Calculated properties

Calculations on PbHgS2 (P-4m2) with r²SCAN yield a min. optical phonon freq. at Γ (imag. as negative) of 14.37 1/cm.
With HSE06@PBE, we obtain for ferruccite (NaBF4) (+3.6% shear strain between [010] and [001]) a computed minimum direct band gap of 10.50 eV.
Calculations on FeCo2 (P-6m2) (at 12 GPa) with PBEsol (remark: doubtful: the cells may be in different spin or electronic states, so their differences needn't come from the stated change) yield a relative volume change of -6.575 %.
With PET-OMAD-S (machine-learned potential), we obtain for Pt3CoSi4 (P21/m) (+3% biaxial strain in the (010) plane) a strain energy E_s of 14.44 meV atom⁻¹ and an average in-plane stress (tensile positive) of 5.337 GPa.
Calculations on CoNiGe2 (Pmn21) (+2% biaxial strain in the (001) plane) with PBE yield a maximum first-shell Ni–neighbour separation r_max of 2.849 Å and a (001) out-of-plane strain of -2.125 %.
Calculations on KSc2AgO4 (C2/m) (+3% uniaxial strain along [100]) with PBEsol yield a computed band gap of 2.4 eV.
When KZnSb (P63/mmc) is measured, the volume is 31.24 Å³/atom (diffraction). With PBEsol, we obtain for KZnSb (P63mc) a volume of 34 Å³/atom.
Calculations on NiRhAl2 (P4/mmm) with PW91 yield a volume of 13 Å³/atom.
With HSE06, we obtain for ordered Sn0.5Ge0.5S2 (P3m1) a computed band gap of 1.4 eV.
Calculations on Ge3Ga2Te6 (R3m) (-2% biaxial strain in the (0001) plane) with vdW-DF-cx yield a volume of 27 Å³/atom.
Calculations on PtPd3GeSi3 (Pm) with LDA yield a volume of 15 Å³/atom.
With PET-OMat-S+D3(BJ) (machine-learned potential), we obtain for Cu2CdSnTe4 (I-42m) a volume of 30 Å³/atom.
With LDA, we obtain for anhydrite II (CaSO4) (+1.6% uniaxial strain along [100]) a computed minimum direct band gap of 6.457 eV.
With PBEsol, we obtain for ordered Zr0.5Ti0.5H (Pmmm) (+1% uniaxial strain along [010]) an electronic DOS in a window of about ±0.2 eV centered on the Fermi energy of 0.587 states/eV per atom, an average Fermi velocity of 2.883 10⁵ m/s, a strain energy E_s of 0.361 meV atom⁻¹ and a σ_uniaxial (tensile > 0) of 1.309 GPa.
With PBEsol, we obtain for Ga3N2P (P3m1) a volume of 14 Å³/atom.
Calculations on ordered Ta0.5Nb0.5WAl6 (Pmmm) with BLYP yield an electronic DOS in a window of about ±0.4 eV centered on the Fermi energy of 0.395 states/eV per atom.
Calculations on Sr2TiCrO6 (P4/mmm) (on the lattice of Sr2ZrCrO6) with PBEsol yield a ⟨d_NN⟩ of 2.138 Å and a ⟨d⟩ from the Ti site to its 6 NNs of 2.002 Å.
Calculations on Pt7NiGeSi7 (Pm) (-1.2% uniaxial strain along [010]) with PBE yield an electronic DOS in a window of about ±0.4 eV centered on the Fermi energy of 0.283 states/eV per atom, a strain energy E_s of 1.005 meV atom⁻¹ and a σ_uniaxial (tensile > 0) of -1.609 GPa.
With r²SCAN, we obtain for CdZn4S3Se2 (R3m) an effective mass of electrons of 0.16 mₑ.
Calculations on Ta2Se5 (Cmmm) with r²SCAN yield a volume of 28 Å³/atom.
Calculations on Pb5Zr3Ti2O15 (R3m) (+2.4% biaxial strain in the (0001) plane) with MACE-MPA-0 (machine-learned potential) yield a strain energy E_s of 12.86 meV atom⁻¹ and an average in-plane stress (tensile positive) of 5.769 GPa.
Calculations on TaNbC2 (R-3m) (+3.6% biaxial strain in the (0001) plane) with PBEsol+SOC yield an electronic DOS in a window of about ±0.2 eV centered on the Fermi energy of 0.375 states/eV per atom and an average Fermi velocity of 6.956 10⁵ m/s.
With PBEsol, we obtain for BiSb (R3m) (+4.5% uniaxial strain along [0001]) (remark: without LO-TO splitting) a highest phonon wavenumber at q = 0 (without LO–TO splitting) of 130 1/cm.
Calculations on In2GaAlAs4 (Pm) (+3% biaxial strain in the (100) plane, other dimensions held) with SevenNet-l3i5 (machine-learned potential) yield a strain energy E_s of 17.32 meV atom⁻¹ and an average in-plane stress (tensile positive) of 3.252 GPa.